With r2SCAN0, we obtain for a neutral vacancy on the O sublattice (site 3 of 8) in ordered Hf0.5Ti0.5SiO4 [Cm] (36-atom cell) (remark: doubtful: differences from other cells or methods may come from unequal k-meshes, smearings or other settings) a largest on-site spin moment of 0.703 Bohr magnetons.
Calculations on an Ag-on-Ca substitution (4-fold site) in Ca3SnF2 [Cmcm] (1 in 12) with LDA yield an energy of substitution of 3.45 eV.
With WC, we obtain for Mn2Fe2PdNi5 [Pmmm] a density of states N(E) averaged over approximately EF ± 0.4 eV of 1.153 states/eV per atom, a spin polarization near the Fermi level of 8.76 % and a largest on-site spin moment of 2.864 Bohr magnetons.
With HSE06, we obtain for a thin film exposing the (0001) face of Ta2Nb5 (about 13 Å thick ({111} on the underlying cubic axes), with Mo for the outermost Ta) a density of states N(E) averaged over approximately EF ± 0.2 eV of 1.017 states/eV per atom.
Calculations on a Cu-on-Ag substitution in MgTiAuAg [F-43m] (1 in 8) with HSE12 yield a density of states N(E) averaged over approximately EF ± 0.4 eV of 0.418 states/eV per atom.
With rVV10, we obtain for a two-dimensional (2D) nanosheet of ordered W0.6Mo0.4SSe [Cm] (2 layers) an average electron effective mass of 0.49 mₑ.
With HSE06, we obtain for a neutral Li interstitial defect in ordered Mg2Sn0.5Si0.5O4 [P3m1] (42-atom cell) a calculated largest gap near EF of 4.471 eV and a calculated highest occupied to lowest unoccupied eigenvalue gap of 0.000 eV.
Calculations on a Si-on-Ga substitution in TlGaF6 [R-3] (1 in 4) with DD-PBE0 (remark: doubtful) yield a calculated largest gap near EF of 5.497 eV, a net magnetic moment of the simulation cell (spin only) of 0.000 Bohr magnetons and a largest on-site spin moment of 0.000 Bohr magnetons.
With HSE12s, we obtain for the (100) surface of NiTa2O6 [P42/mnm] (9.5 Å film) a CBM depth below vacuum of 4.65 eV.
Calculations on the (11-20) surface of Co4NiCu [P3m1] (4.9 Å film) with r2SCAN yield a density of states N(E) averaged over approximately EF ± 0.2 eV of 0.822 states/eV per atom, a spin polarization near the Fermi level of -62.39 % and a largest on-site spin moment of 2.136 Bohr magnetons.
With LAK, we obtain for ordered Si0.5Ge0.5 [Amm2] (under +1.5% of biaxial strain in the (10-10) plane) a calculated largest gap near EF of 0.978 eV and a calculated highest occupied to lowest unoccupied eigenvalue gap of 0.978 eV. Measurements on Si0.5Ge0.5 (alloy, amorphous) find an optical gap of 1.43 eV (film, hydrogenated a-Si,Ge:H, about 50 at.% Ge, magnetron sputtered, Tauc plot).
With PBEsol+DMFT, we obtain for the (001) surface of NiPt [I41/amd] (3.8 Å film) a highest long-lived on-site d-electron moment in the paramagnetic (PM) phase of 0.598 Bohr magnetons, a largest instantaneous d-shell magnetic moment of 1.074 Bohr magnetons and a quasi-particle mass in units of the bare band mass of 2.139.
Calculations on MnFeCo2Ni6 [P2_1/m] with MEAM (force field) yield a volume per atom of 11.2 Å³/atom.
Calculations on Hf substituting for Zr (3-fold site) in Zr3AlC2 MAX phase [P63/mmc] (1 in 24) with r2SCAN yield an energy of substitution of -0.06 eV.
Calculations on a thin film exposing the (001) face of Ti3Zn2O (about 8 Å thick (on the ordered crystal's own axes), with Hf for the outermost Ti) with PBEsol yield a ⟨dNN⟩ of 2.179 angstrom, a thickness between the outermost atoms of 7.902 angstrom and a distance from a substituted site to the nearest host atom in the film of 1.981 angstrom.
Calculations on the (100) surface of Co2NiAg [I4/mmm] (3.6 Å film) with PET-OMat-S (machine-learned potential) yield an E_surf of 1.36 J/m^2.
With HSE06, we obtain for a P-on-N substitution (site 1 of 4) in GaAl2N3 [C2/m] (1 in 18) a calculated largest gap near EF of 2.808 eV and a calculated highest occupied to lowest unoccupied eigenvalue gap of 2.808 eV. As measured, GaAl2N3 (alloy, P63mc) has a band gap of 4.87 eV (film, optical transmittance and reflectance).
Calculations on Sb substituting for P (site 1 of 2) in hexagonal ZrP [P63/mmc] (1 in 16) with WC yield a density of states N(E) averaged over approximately EF ± 0.4 eV of 0.342 states/eV per atom.
With SevenNet-0 (machine-learned potential), we obtain for LaScAl4 [F-43m] a formation energy from the elements of -0.49 eV/atom.
With optB86b-vdW, we obtain for a two-dimensional (2D) nanosheet of Hf3Se2 [I4/mmm] (1 layer) (remark: doubtful) a workfunction of 4.02 eV.
Calculations on the (101) surface of BaIr2B2 [I4/mmm] (11.1 Å film) with PBEsol+SOC yield a density of states N(E) averaged over approximately EF ± 0.2 eV of 0.423 states/eV per atom.
Calculations on a Ge-on-Si substitution in La3FeAl3Si2 [P31m] (1 in 6) with r2SCAN+rVV10 yield a density of states N(E) averaged over approximately EF ± 0.4 eV of 0.512 states/eV per atom.
With HSE06, we obtain for a neutral Kr interstitial defect in La2Pd6BSn [C2/m] (30-atom cell) a density of states N(E) averaged over approximately EF ± 0.4 eV of 0.358 states/eV per atom.
With LDA, we obtain for an O-on-N substitution in Hf4BN2 [Cmcm] (1 in 12) (remark: doubtful: it includes the strain energy of another functional's geometry) an energy of substitution of -1.42 eV.
With r2SCAN, we obtain for the (11-20) surface of FrCrSe2 [R3m] (3.9 Å film) a net magnetization of 0.75 μB/atom.
With PBEsol, we obtain for a Hf-on-Nb substitution in Nb2Cu3Al [P6_3/mmc] (1 in 12) a density of states N(E) averaged over approximately EF ± 0.4 eV of 1.085 states/eV per atom, a largest on-site spin moment of 0.000 Bohr magnetons and a spin polarization near the Fermi level of -0.70 %.
Calculations on As substituting for Ge (next to 3 Si and 1 Sn) in SnSi5Ge6 [P2] (1 in 12) with HSE06 yield a calculated largest gap near EF of 0.652 eV and a calculated highest occupied to lowest unoccupied eigenvalue gap of 0.000 eV.
Calculations on Ca3Ag2AuPSb2 [Amm2] with r2SCAN+rVV10 (remark: doubtful: it includes the strain energy of another functional's geometry) yield a formation energy from the elements of -0.79 eV/atom.
Calculations on Y5Ga3Ge [Cm] with MACE-MPA-0 (machine-learned potential) yield a volume per atom of 24.7 Å³/atom.
With MS-B86bl, we obtain for the (11-20) surface of Mg4RhPd2Au [R-3m] (11.1 Å film) a workfunction of 4.09 eV.
With r2SCAN, we obtain for the (010) surface of Fe5As [Cmmm] (17.8 Å film) a net magnetization of 2.30 μB/atom.
With LDA+U, we obtain for Cd substituting for Mn in YMn3Al4O12 [Im-3] (1 in 6) (remark: not the ground state) a largest on-site spin moment of 3.901 Bohr magnetons.